Calculated properties

Formula; Space group; Case; Functional; Remark; Result; observed
rhombohedral In1 Na1 S2(10-14) surface; R-3m; -; HSE06, as a correction to r2SCAN+rVV10; -; "IP (HSE06) 6.03 eV; HSE06 electron affinity of the most stable surface 3.15 eV"; -
orthorhombic Ga1 Ni2 Y2; Immm; -; r2SCAN; -; volume 18 Å³/atom; -
langasite-type Sr3Fe3TaSi2O14; -; -; PBE0; the magnetic order is undecided; "maximum local magnetic moment 3.85 μ_B; spontaneous magnetization 0.19 T; magnetic energy difference ΔE = E_other − E_FM (lowest-energy other order) -18 meV per magnetic atom"; -
Y4Cu4W7O28(SO4); P1; -; HSE06; -; E_f -2.2 eV atom⁻¹; -
monoclinic monocalcium aluminate; P2_1; -; r2SCAN; -; "shear modulus 50 GPa; elastic modulus 126 GPa"; -
Hf4Ru5In; P4/mmm; -; r2SCAN; -; magnetic moment 0.0 μ_B/atom; -
triclinic Ca7 F48 Mg1 Nb8; P-1; -; r2SCAN; -; bulk modulus B 6 GPa; -
orthorhombic Ga3 Zr2(151) surface; Fdd2; -; PBEsol; -; γ_surf 1.8 J/m^2; -
trigonal Ga2 Ni1 Se4; P-3m1; -; HSE06; -; computed E_g 1.5 eV; -
cubic Cu7 Si1; Fm-3m; He_{i} defect; r2SCAN; -; "E_bind (single He interstitial) -4.12 eV; V(host + one He atom) − V(host) 10.9 Å³; change in the cell's net magnetic moment due to a single helium interstitial 0.00 μ_B"; -
scheelite-type thorium germanate; -; -; r2SCAN+rVV10; -; volume 13 Å³/atom; ThGeO4 (I41/amd): volume 14.24 Å³/atom (diffraction)
orthorhombic Te1 Y2 Zn1; Cmcm; -; r2SCAN; -; volume 27 Å³/atom; -
triclinic Ir17 La27 Mn1; P1; -; r2SCAN; -; volume 27 Å³/atom; -
CuAsSe; Pnma; -; HSE06; -; "computed minimum direct band gap 0.23 eV; computed band gap with SOC 0.09 eV"; -
chalcopyrite zinc silicon arsenide; I-42d; -; HSE06; -; E_f -0.3 eV atom⁻¹; formation enthalpy -92.9 kJ/mol
monoclinic Mg1 Mn1 O6 Si2(010) surface; C2/c; -; r2SCAN+U; -; γ_surf 1.1 J/m^2; -
rhombohedral O6 Sn3 W1; R-3; -; HSE06; -; computed minimum direct band gap 1.57 eV; -
tetragonal Co1 La1 Si3; I4mm; -; r2SCAN+rVV10; -; magnetic moment 0.0 μ_B/atom; -
rhombohedral O6 Pr3 Tm1; R-3; -; r2SCAN; -; "D_calc 6.81 g/cc; decomposition energy ΔE_d (compound minus competing phases) -7 meV per atom"; -
monoclinic Al3 Fe1 Rh6(10-2) surface; P2_1/m; -; r2SCAN; -; WF 4.8 eV; -
tetragonal Fe1 Pt2 Ti1(102) surface; I4/mmm; -; r2SCAN; -; γ_surf 2.4 J/m^2; -
spinel magnesium scandium sulfide; -; H_{i} defect; the study of a defect (r2SCAN+rVV10, against HSE06's band edges); -; "H⁺ interstitial formation energy at the valence band edge 0.07 eV; energy of formation of the defect with the Fermi energy at the gap centre, in the growth limit that favours it 1.38 eV"; -
monoclinic Ca1 Cu16 Ge8 Hg7 S32; Cm; no spin; r2SCANh; -; volume 20 Å³/atom; -
cubic Be3 Se4 Zn1; P-43m; neutral v_{Se} defect; r2SCAN; -; ΔM_tot per vacancy 0.00 μ_B; -
dehydroxylated pyrophyllite (Al2Si4O11); P-1; -; r2SCAN, of the electrons alone, at long wavelengths; -; "optical refractive index 1.539; optical anisotropy Δn 0.027"; -
BiInTe; Pnma; -; vdW-DF-cx; -; E_f -0.2 eV atom⁻¹; -
hexagonal Hf1 Se36 W17; P-6m2; -; HSE06+D3; -; "D_calc 9.92 g/cc; decomposition energy ΔE_d (compound minus competing phases) 37 meV per atom"; -
tetragonal Ga2 O1 Sc4; I4/mmm; -; r2SCAN; -; bulk modulus B 94 GPa; -
rhombohedral thorium(IV) nitride; R-3m; -; r2SCAN; -; E_f -1.8 eV atom⁻¹; formation enthalpy -1290 kJ/mol (298 K)
monoclinic Cu16 O32 Rh1 Y7; C2; -; r2SCAN+U; -; "maximum local magnetic moment 0.62 μ_B; spontaneous magnetization 0.16 T; magnetic energy difference ΔE = E_other − E_FM (lowest-energy other order) 3 meV per magnetic atom"; -
double perovskite Sr2LuBiO6; -; no spin; r2SCAN; -; volume 15 Å³/atom; -
tetragonal Ag2 Al2 La1; P4/nmm; -; r2SCAN; -; "D_calc 6.36 g/cc; decomposition energy ΔE_d (compound minus competing phases) 25 meV per atom; crystal binding energy relative to isolated atoms 3.75 eV atom⁻¹; DOS at the Fermi level 0.61 per eV per atom"; -